Crystal & Space group & System & Method & Remark & Result & experiment \\
\hline
TiMo5Ir2 & No. 115 & - & DFT-r2SCAN & - & a 4.986 Å; cell parameter along the c axis 4.946 Å; density 12.32 g cm⁻³; mean NN distance 2.538 Å & - \\
Mg3ZnPb2S4Se2 & P1 & +1.5% biaxial strain in the (001) plane & DFT-HSE06 & - & a 6.550 Å; b 7.569 Å; cell parameter along the c axis 7.499 Å; density 4.328 g cm⁻³; mean NN distance 2.505 Å; minimum first-shell coordination distance d_min of Mg 2.434 Å & - \\
Zr2CoNiSi2 & No. 12 & under uniaxial strain of +1.5% in the [100] direction & DFT-r2SCAN & - & a 9.773 Å; b 3.579 Å; cell parameter along the c axis 5.087 Å; density 6.649 g cm⁻³; mean NN distance 2.467 Å; minimum first-shell coordination distance d_min of Co 2.318 Å & - \\
ordered Hf0.8Zr0.2S1.6Te0.4 & No. 12 & - & r2SCAN+D3(BJ) & - & a 22.31 Å; b 3.699 Å; cell parameter along the c axis 9.236 Å; density 5.886 g cm⁻³; mean NN distance 2.563 Å; β (conventional cell) 102.9 degrees & - \\
C5H8F4N2O & No. 15 & P = 0.5 GPa & r2SCAN+D3(BJ) & - & a 9.979 Å; b 10.46 Å; cell parameter along the c axis 6.696 Å; density 1.866 g cm⁻³; mean NN distance 1.228 Å; minimum first-shell coordination distance d_min of C 1.090 Å & C5H8F4N2O (C2/c): a = 10.33, b = 10.607, c = 6.864 Å (93 K, on the paper's own axes) \\
LaMn2GeSi & No. 107 & biaxially strained by +1.5% in the (001) plane & DFT-PBEsol & - & a 4.042 Å; cell parameter along the c axis 10.51 Å; density 6.757 g cm⁻³; mean NN distance 2.531 Å; minimum first-shell coordination distance d_min of Ge 2.426 Å; maximum first-shell bond length around germanium 2.426 Å & - \\
MnFeGe & No. 59 & - & DFT-r2SCAN & - & a 3.127 Å; b 3.886 Å; cell parameter along the c axis 6.593 Å; density 7.603 g cm⁻³; mean NN distance 2.453 Å; minimum first-shell coordination distance d_min of Mn 2.483 Å & - \\
Al2Se3 & No. 15 & - & DFT-r2SCAN & - & a 6.448 Å; b 11.13 Å; cell parameter along the c axis 6.274 Å; density 4.529 g cm⁻³; mean NN distance 2.475 Å; β (conventional cell) 108.7 degrees & Al2Se3 (defect wurtzite, P63mc): density 3.91 g/cm³ \\
CrRuFe2 & No. 123 & under uniaxial strain of +0.8% in the [110] direction & DFT-PBEsol & doubtful & a 3.562 Å; cell parameter along the c axis 3.603 Å; density 9.619 g cm⁻³; mean NN distance 2.508 Å; minimum first-shell coordination distance d_min of Fe 2.508 Å; maximum first-shell bond length around iron 2.533 Å & - \\
Zn2AlNS2 & No. 36 & - & DFT-HSE06 & - & a 10.94 Å; b 6.225 Å; cell parameter along the c axis 5.728 Å; density 4.016 g cm⁻³; mean NN distance 2.056 Å & - \\
tetragonal zircon BiVO4 & - & - & DFT-r2SCAN & - & a 7.309 Å; cell parameter along the c axis 6.454 Å; density 6.240 g cm⁻³; mean NN distance 1.829 Å & a = 7.307, c = 6.466 Å, density 6.25 g/cm³ (dreyerite, X-ray) \\
TaW2Sn & No. 40 & - & DFT-r2SCAN & - & a 5.168 Å; b 7.311 Å; cell parameter along the c axis 7.303 Å; density 16.07 g cm⁻³; mean NN distance 2.655 Å & - \\